r²SCAN run on Hg3Zn3Se4Te2 (space group Cm), -0.8% biaxial strain in the (100) plane finished: mean atomic volume = 27.8 Å³/atom
HISS run on Co4Pt5Cu (space group No. 123) finished: magnetic moment = 1.05 μ_B/atom
TASK run on ordered Al0.5Ga0.5S (space group No. 8), using the AlGaSe2 cell parameters finished: directionally averaged hole effective mass (harmonic mean) = 1.210 mₑ
GGA-PBEsol run on Cd3SnPb2As3Sb3 (space group Cm) finished: mean atomic volume = 31.7 Å³/atom
PET-OMat-S (machine-learned potential) run on Pt2Ge (space group No. 194) finished: mean atomic volume = 16.0 Å³/atom
LDA run on SnReSe4 (space group No. 12) (remark: doubtful: it includes the strain energy of another functional's geometry) finished: E_f = -0.12 eV atom⁻¹
SevenNet-0 (machine-learned potential) run on Y3C2 (space group No. 166) finished: K_0 = 66 GPa
r²SCAN run on AgCr4MnSe8 (space group No. 216) (remark: doubtful: it includes the strain energy of another functional's geometry) finished: E_f = -0.77 eV atom⁻¹
SevenNet-0 (machine-learned potential) run on Ni2AuSn (space group No. 38) (remark: doubtful: it relaxed to a cell whose proportions differ from the given one's by over 8%) finished: E_f = -0.08 eV atom⁻¹
LDA run on hexagonal Li3Sb (space group P63/mmc) finished: mean atomic volume = 18.3 Å³/atom; vs experimental value: volume 19.88 Å³/atom (diffraction)
r²SCAN+D3(BJ) run on AgGaP2Se6 (space group No. 163), -0.5% isotropic strain within the (0001) plane finished: energy relative to the unstrained structure = 0.516 meV atom⁻¹, mean in-plane stress (negative in compression) = -0.651 GPa
MS1 run on TaVSe4 (space group No. 10) finished: magnetic moment = 0.29 μ_B/atom
GGA-PBEsol run on niccolite (nickel monoarsenide) finished: computed E_gap = 0.00 eV; vs experimental value: band gap 0 eV (niccolite, metallic, no gap)
r²SCAN+SOC run on Pt2Ni (space group P-3m1) finished: density of electronic states g(E) within roughly 0.2 eV on either side of the Fermi level = 0.790 states/eV per atom, maximum local spin moment = 1.101 μB, maximum on-site orbital magnetic moment (absolute value) = 0.050 μB
r²SCAN run on kyanite (Al2SiO5), -2.4% isotropic strain within the (100) plane finished: computed E_gap = 6.95 eV; vs experimental value: unstrained Al2SiO5 (kyanite, P-1): band gap 9.4 eV (300 K, normal-incidence specular reflectance)
PET-OMat-S (machine-learned potential) run on Ti2Co4CuAg (space group No. 123), 10 GPa finished: mean atomic volume = 11.9 Å³/atom
r²SCAN+rVV10 run on GeSnS2Te2 (space group P-3m1) finished: mean atomic volume = 25.2 Å³/atom
MACE-MPA-0 (machine-learned potential) run on NaHgPbSb (space group No. 216) finished: lowest ω_opt(Γ) (< 0 if imaginary) = 50.19 cm-1
GGA-PBEsol run on Pd6Au5In (space group No. 10), using the Pd6Au5Ag cell parameters finished: Debye temperature from elastic constants = 230.3 K
r²SCAN run on CrPd2Ag (space group No. 123) finished: mean atomic volume = 15.4 Å³/atom
HSE06+D3(BJ) run on C16H6S6 (space group No. 15), 0.5 GPa finished: computed E_gap = 2.10 eV
GGA-PBEsol run on chalcopyrite silver aluminum diselenide, -1% isotropic strain within the (001) plane finished: mean atomic volume = 23.9 Å³/atom; vs experimental value: unstrained AgAlSe2 (I-42d): volume 23.83 Å³/atom (diffraction)
PET-OMat-S (machine-learned potential) run on wolframite nickel(II) tungstate, 6 GPa finished: mean atomic volume = 10.8 Å³/atom; vs experimental value: NiWO4 (P2/c) at ambient pressure: volume 10.65 Å³/atom (diffraction)
r²SCAN run on Ti4AuAsC2 (space group P-6m2) finished: E_f = -0.90 eV atom⁻¹
r²SCAN run on AuCrTe2 (space group Cm) (remark: not the ground state) finished: magnetic moment = 0.00 μ_B/atom
LAK run on RbHgBr3 (space group No. 221) finished: density of electronic states g(E) within roughly 0.2 eV on either side of the Fermi level = 0.143 states/eV per atom
EAM (force field) run on Co3AgAu3 (space group I4mm) finished: mean atomic volume = 14.4 Å³/atom
HSE06+D3(BJ) run on HgI2 (mercury(II) iodide) (space group No. 166) finished: computed minimum direct band gap = 2.135 eV; vs experimental value: HgI2 (P42/nmc): band gap 2.13 eV (300 K)
PBEsol+SOC run on Tm2O2Se (space group P-3m1) finished: magnetic moment = 0.67 μ_B/atom
HSE run on CsLaSTe (space group No. 160) finished: cell length a = 4.517 Å, lattice parameter c = 25.57 Å, theoretical density = 4.757 g cm⁻³, average nearest-neighbour interatomic distance = 3.193 Å
r²SCAN run on cubic perovskite CaCrO3 (remark: not the ground state) finished: magnetic moment = 0.40 μ_B/atom
PBEsol+D3(BJ) run on K2H2Te (space group No. 15) finished: conduction-band effective mass = 0.47 mₑ